First-principles data

| compound | space group | system | method | remark | result | observed |
|---|---|---|---|---|---|---|
| hexagonal BaSrMn2O6 | P-6m2, hexagonal | - | DFT-PBEsol | - | net moment 0.60 μB per atom | - |
| cubic NiFe | Pm-3m, cubic | - | EAM (force field) | - | volume 11.6 Å³ per atom | NiFe (P4/mmm): volume = 11.49 Å³/atom (diffraction) |
| tetragonal Mg2PdZn | P4/mmm, tetragonal | +1% strain along [001], no Poisson relaxation | DFT-PBE | - | density of states within about 0.2 eV of the Fermi level 0.318 states/eV per atom; energy relative to the unstrained cell 0.540 meV/atom; uniaxial stress, positive in tension 0.911 GPa | - |
| trigonal ordered In0.5Ga0.5As | P3m1, trigonal | - | PET-OMat-S (machine-learned potential) | - | volume 26.8 Å³ per atom | - |
| trigonal In3P2As | P3m1, trigonal | +2% (0001) biaxial strain, out-of-plane dimension fixed | DFT (LDA) | doubtful: the gap is so narrow that the bands may be crossed or inverted | computed smallest direct gap 0.043 eV | - |
| LiNiO6I | P312 | - | DFT-PBE | - | lowest optical phonon at the zone centre (negative if imaginary) 149.2 cm⁻¹ | - |
| cubic Cu2AuAl | Fm-3m, cubic | at p = 5 GPa | DFT-r2SCAN | without LO-TO splitting | top optical phonon 257 cm⁻¹ | - |
| monoclinic ordered Sc0.6In0.4N | C2/m, monoclinic | ε_[001] = +1%, uniaxial | DFT-PBEsol | - | energy relative to the unstrained cell 1.132 meV/atom; uniaxial stress, positive in tension 3.330 GPa | - |